DFT results

Ti2Nb3Cu5 (P4/mmm) / DFT-PBEsol / volume: 14.2 Å³ per atom
TiSi$_{2}$O$_{6}$ (#5), +1.2% uniaxial deformation along [010] / rSCAN / calculated smallest direct gap: 4.979 eV
NbV$_{4}$Rh (#216), +1.5% uniaxial deformation along [001] / DFT-PBEsol / volume: 14.0 Å³ per atom
C20H8S2 (P21/c), at 6 GPa / HSE06+D3 / calculated smallest direct gap: 2.548 eV
KBaP (#216) / PET-MAD-S 1.6+D3(BJ) (machine-learned potential) / lowest optical phonon at the zone centre (negative if imaginary): 120.1 cm⁻¹
Sr$_{4}$CoNi$_{3}$Ga$_{8}$ (#8) / SevenNet-l3i5 (machine-learned potential) / energy of formation: -0.45 eV per atom
NbPt$_{3}$ (#59), +1% biaxial (001) strain at constant perpendicular cell length / MS-PBEl / calculated band gap: 0.00 eV
α-Al$_{4}$SiC$_{4}$, +2% uniaxial deformation along [0001] / DFT (r2SCAN) / calculated band gap: 1.41 eV [measured: unstrained Al4SiC4 (hexagonal wurtzite-type Al4SiC4, P63mc): band gap 2.5 eV (phase modulated spectroscopic ellipsometry)]